First-principles data

formula	space group	system	theory	remark	result	measured
wurtzite AlN	P63mc	-	DFT (PBE)	without LO-TO splitting	highest zone-center phonon 708 cm-1	AlN (F-43m): highest zone-centre phonon = 646 cm⁻¹ (film, infrared spectroscopic ellipsometry)
PbSi2N4	Imma	-	MACE-MPA-0+D3(BJ) (machine-learned potential)	-	bulk modulus 231 GPa	-
rhombohedral CrNbCSi	R3m	at 3 GPa	DFT (PBEsol)	-	change in volume -1.458 %	-
low quartz (silica)	-	-	HSEsol	-	theoretical smallest direct gap 7.903 eV	SiO2 (P42/mnm): optical gap = 8.75 eV (single crystal, 290 K, optical absorption threshold)
trigonal Pd6SiGe2	P3	+1.6% biaxial strain in the (0001) plane	DFT-LDA	-	density of states within about 0.2 eV of the Fermi level 0.225 states/eV per atom	-
rock-salt vanadium carbide	Fm-3m	+1.6% biaxial strain in the (001) plane	DFT (r2SCAN)	-	volume 9.1 Å³/atom	unstrained VC (Fm-3m): volume = 9.14 Å³/atom (diffraction)
SrFeCO2	P4/mmm	-	vdW-DF-C09	-	density of states within about 0.2 eV of the Fermi level 0.369 states/eV per atom; spin polarisation near the Fermi level -4.33 %; largest spin moment on one atom 1.898 μB	-
trigonal Ga6Al2TeSe7	P3m1	-0.5% biaxial strain in the (10-10) plane	r2SCAN+D3(BJ)	-	volume 25.1 Å³/atom	-